Computed values

r2SCAN predicts that neutral O at an interstitial site (O_i) in Cu3TaS3Te (#160) (cell size N_atoms = 32) has a max. displacement of host atoms of 0.745 Å.
WC predicts that a Sr2SnO4(110) slab (#64) (13.0 Å thick layer) has an EA of 2.8 eV.
r2SCAN gives a PdAu8(110) slab (#139) (6.1 Å thick layer) a mean NN distance of 2.850 Å, a film thickness (nucleus to nucleus) of 4.021 Å and a closest atom–atom distance of 2.847 Å.
HSE06 predicts that a PdTe5(100) slab (#10) (10.2 Å thick layer) has a theoretical band gap of 0.0 eV.
PET-OMAD-S (machine-learned potential) gives CuAsSe (Pnma) a mean atomic volume of 21 Å3/atom. Experiment gives CuAsSe (Pbcn) a volume of 21.29 Å³/atom (diffraction).
MACE-MPA-0 (machine-learned potential) predicts that an YAlSi2(10-11) slab (#164) (6.7 Å thick layer) has a surface formation energy of 1.3 J/m2.
rVV10 predicts that an ultrathin sheet of Zr2PS2 (#166) (N = 2 layers) has an energy of cleavage of 0.4 J/m2.
N12 gives the (100) surface of AgCuAl2Te4 (I-42m) (6.1 Å film) an ionization potential (IP) of 4.8 eV.
PBEsol+SOC predicts that a (110)-cut slab of La2Sc (≈10 Å thick, La → Ce substitution at the outermost La sites) has a magnetization M of 0.3 μ_B/atom.
r2SCAN+SOC gives a substitutional Mo impurity at the Ti site (MoTi) (14-fold site) in Ti3MnRh2 (#123) (sublattice concentration 1/12) an energy of substitution of 1.7 eV.
OFR2 gives a substitutional Cl impurity at the Se site (ClSe) (next to 3 Pt) in Pt3NiSe8 (#166) (sublattice concentration 1/32) a density of states N(E) averaged over approximately E_F ± 0.4 eV of 0.279 states/eV per atom.
rMS-RPBEl gives a substitutional Hg impurity at the In site (HgIn) in InBiTe2 (#160) (sublattice concentration 1/7) (remark: doubtful: it includes the strain energy of another functional's geometry) an energy of substitution of 0.4 eV.
HSE06 predicts that a neutral Zn vacancy (site 2 of 5) in MgCd2Zn5O8 (Pm) (32-atom cell, from the pure elements) (remark: doubtful: it includes the strain energy of another functional's geometry) has an energy of formation of 6.7 eV.
HSE06 predicts that Sr4O3F2 (C2/m) has a theoretical band gap of 4.8 eV.
LDA+U predicts that Zn3CuO4 (Pm-3m) has a density of states N(E) averaged over approximately E_F ± 0.4 eV of 0.216 states/eV per atom.
r2SCAN predicts that Cs2LiAgBr3Cl (P4mm) has an electron effective mass m* of 0.35 mₑ.
BEEF-vdW predicts that a substitutional I impurity at the Te site (ITe) (site 1 of 3) in TiPt2Se3Te3 (#156) (sublattice concentration 1/12) (remark: doubtful: it includes the strain energy of another functional's geometry) has an energy of substitution of 0.4 eV.
HSE06 predicts that the (100) surface of RbMgSb (P4/nmm) (12.1 Å film) has a surface formation energy of 0.4 J/m2.
r2SCAN+D3(BJ) gives a neutral missing Cl atom (VCl) (1-fold site) in OsCl4 (#65) (cell size N_atoms = 30) a total magnetic moment per cell of 1 μ_B and a highest spin moment of any atom of 1.194 μ_B.
r2SCAN gives a Ti6C5O(010) slab (#12) (4.5 Å thick layer) a surface formation energy of 4.3 J/m2.
r2SCAN gives an In2Al3Sb5(100) slab (#44) (8.9 Å thick layer) an ionization potential (IP) of 5.0 eV.
WC predicts that a LiZrPtGa(110) slab (#216) (8.9 Å thick layer) has a workfunction of 3.1 eV.
PBEsol predicts that a HfNbTi2C4(010) slab (#8) (6.3 Å thick layer) has a surface formation energy of 3.7 J/m2.
TASK gives a HfO2(100) slab (#60) (9.8 Å thick layer) an EA of 1.8 eV. Experimentally, HfO2 (phase not stated) has an electron affinity of 2.7 eV.